Computed values

Compound  Space group  System  Theory  Remark  Result  measured
Au₂Hf₃Zr₄N₆  I4mm, no. 107  -  r2SCAN  the magnetic order is undecided  net spin moment 0.05 Bohr magnetons per atom  -
Ta₂W₂O₁₁  R3̄m, no. 166  -  r2SCAN+D4  -  theoretical density 6.46 g/cm^3; ΔE vs. competing phases 44 meV/atom  -
Sr₂MnSbO₆  I4/m, no. 87  -  r2SCAN+U  -  theoretical density 5.95 g/cm^3; ΔE vs. competing phases -23 meV/atom  -
SiB₂O₅  Pna2₁, no. 33  -  r2SCAN  -  cell volume per atom 12.2 A^3/atom  -
CdBe4Te5  I-4m2  interstitial H  r2SCAN+rVV10, against HSE06's band edges  -  donor ionization energy 1.83 eV; acceptor charge transition level referenced to the VBM 0.65 eV; deepest defect level measured from the nearest band edge 0.65 eV; H⁺ interstitial formation energy at the valence band edge 1.46 eV  -
Ca₃BiI₃  Pm3̄m, no. 221  Hᵢ defect  the study of a defect (r2SCAN+rVV10, against HSE06's band edges)  -  H⁺ interstitial formation energy at the valence band edge 0.95 eV; energy of formation of the defect with the Fermi energy at the gap centre, in the growth limit that favours it 1.53 eV  -
HfNi4Cu  P63mc  -  r2SCAN  -  root-mean-square band velocity at EF 1.84 10⁵ m/s; ωp,a 2.49 eV; b-axis plasma frequency 2.49 eV; c-axis plasma frequency 2.09 eV  -
Zr₁₄O₃N₁₃  Pm, no. 6  -  PBEsol  -  theoretical density 7.06 g/cm^3; ΔE vs. competing phases 68 meV/atom; N(EF) 0.18 per eV per atom  -
LiCa2IBr2ClF  P21/m  (10-1) surface  r2SCAN+rVV10  -  surface energy γ 0.23 J/m²  -
Ti₃₃N₄₀  P1̄, no. 2  -  r2SCAN  -  net spin moment 0.00 Bohr magnetons per atom  -
HgCl2  P42/mnm  -  r2SCAN+rVV10  -  net spin moment 0.00 Bohr magnetons per atom  -
CaBe2N2  P4/mbm  -  r2SCAN  -  cell volume per atom 10.8 A^3/atom  CaBe2N2 (I4/mcm): volume = 10.64 Å³/atom (diffraction)